Simulation summary

- cubic NiO (space group Fm-3m, no. 225), -1% biaxial strain in the (110) plane: PBE magnetic moment 0.87 μB/atom
- trigonal ReS2Se2Sn (space group P3m1, no. 156): PBE magnetic moment 0.15 μB/atom
- spinel Cr2FeS4, -1.5% biaxial strain in the (001) plane: PBEsol (remark: not the ground state) magnetic moment 1.38 μB/atom [measured: Cr2FeS4 (Fd-3m): net moment = 0.269 μB/atom (at 4.2 K, by magnetometry, on a single crystal)]
- rhombohedral Bi2FeO6Ru (space group R3, no. 146), +3% biaxial strain in the (0001) plane: r2SCAN magnetic moment 0.49 μB/atom
- lacunar spinel AlMo4S8 (space group F-43m, no. 216): LDA (remark: doubtful: the smearing may have much effect on the result) magnetic moment 0.00 μB/atom
- trigonal CdCu2O4Si (space group P-3m1, no. 164): PBE magnetic moment 0.06 μB/atom
- Sr2RuSnO6 (space group I4/m), -0.75% uniaxial strain along [110]: PBE (remark: not the ground state) magnetic moment 0.20 μB/atom
- orthorhombic Mn2O5Sr2 (space group Pbam, no. 55), +1.5% biaxial strain in the (010) plane: SCAN (remark: not the ground state) magnetic moment 0.89 μB/atom
- rhombohedral CrNi3 (space group R-3m, no. 166): vdW-DF (remark: doubtful) magnetic moment 0.19 μB/atom
- Ni3Fe (space group C2/m): PW91 magnetic moment 1.14 μB/atom [measured: Fe0.25Ni0.75 (Pm-3m): saturation moment per atom = 1.22 μB (single crystal, 300 K, atomically ordered, volume magnetization)]
- NaCl-type NTm: PBE (remark: not the ground state) magnetic moment 0.94 μB/atom
- tetragonal BaGeMn (space group P4/nmm, no. 129), -2.4% biaxial strain in the (001) plane: PBE magnetic moment 0.00 μB/atom
- Sr3CuFe2O6 (space group P4/mmm), +2.25% uniaxial strain along [100], other dimensions held: PBE magnetic moment 0.56 μB/atom
- tetragonal AuMn2Zn (space group P4/mmm, no. 123): WC magnetic moment 0.00 μB/atom
- trigonal AgCo2 (space group P-3m1, no. 164), on the lattice of Co2Pd: PBE magnetic moment 1.10 μB/atom
- Co2NiPt3 (space group P-3m1): TPSS magnetic moment 0.97 μB/atom
- MnNbAs2 (space group P-3m1), -1% biaxial strain in the (0001) plane: PBEsol magnetic moment 0.51 μB/atom
- Ag2Ti8CrO19 (space group C2/m): PBE+U magnetic moment 0.07 μB/atom
- orthorhombic Fe5Mn3 (space group Cmm2, no. 35): PBEsol magnetic moment 1.60 μB/atom
- CsCl-type CoSi: LDA magnetic moment 0.15 μB/atom
- monoclinic Fe2Mn (space group C2/m, no. 12), -1.6% biaxial strain in the (010) plane: PBEsol magnetic moment 0.00 μB/atom
- trigonal Fe2Mn2O9V2 (space group P-3c1, no. 165): r2SCAN magnetic moment 0.00 μB/atom
- Ti3V3GeSi2 (space group P-62m): PBE magnetic moment 0.18 μB/atom
- CoZnO2 (space group P-4m2): PBE magnetic moment 0.00 μB/atom
- orthorhombic Cl4FeLi (space group Cmmm, no. 65): PBE (remark: not the ground state) magnetic moment 0.83 μB/atom
- trigonal C3Si3Sn2V2 (space group P3m1, no. 156): rev-vdW-DF2 magnetic moment 0.41 μB/atom
- rhombohedral AgCrSeTe (space group R3m, no. 160), -1.5% biaxial strain in the (0001) plane: optB88-vdW magnetic moment 0.75 μB/atom
- monoclinic FeMn2Ni (space group P2/m, no. 10), -0.8% biaxial strain in the (001) plane: PBE (remark: doubtful) magnetic moment 0.48 μB/atom
- PbFe2SnO6 (space group P4/mmm), at 1.5 GPa: PBEsol magnetic moment 0.66 μB/atom
- monoclinic AgO8V3 (space group P21/m, no. 11): PBE+U magnetic moment 0.00 μB/atom
- FeNiBr4 (space group C2/m), on the lattice of FeNiCl4: rev-vdW-DF2 magnetic moment 1.00 μB/atom
- orthorhombic AgCoCuPt (space group Pmmm, no. 47): WC magnetic moment 0.54 μB/atom